Computed values

MACE-MPA-0+D3(BJ) (machine-learned potential) predicts that low cristobalite (silica) has a volume of 14.0 Å³/atom. Experimentally, SiO2 (P41212) has a volume of 14.36 Å³/atom (301 K, diffraction).
GGA-PBE predicts that InBN2 [P3m1] (at 4 GPa) has a volume of 10.5 Å³/atom.
GGA-PBE gives hexagonal manganese selenide (MnSe) [P6$_3$/mmc] (remark: not the ground state) a volume of 19.2 Å³/atom. As measured, MnSe (P63mc) has a volume of 24.70 Å³/atom (diffraction).
r2SCAN meta-GGA gives cubic sodium disulfide (NaS) [Pm-3m] a volume of 19.2 Å³/atom. Experimentally, NaS (R-3m) has a volume of 26.23 Å³/atom (diffraction).
rev-vdW-DF2 gives SnWS3Se [P3m1] a volume of 21.2 Å³/atom.
MACE-MPA-0 (machine-learned potential) predicts that tetragonal KLaHfO$_4$ [P4/nmm] has a volume of 16.2 Å³/atom.
SCAN predicts that Ti2PtCu [P4mm] has a volume of 14.8 Å³/atom.
DFT-LDA predicts that tetragonal lead titanate [P4mm] has a volume of 12.0 Å³/atom. Measurements on it find a volume of 12.68 Å³/atom (298 K, diffraction).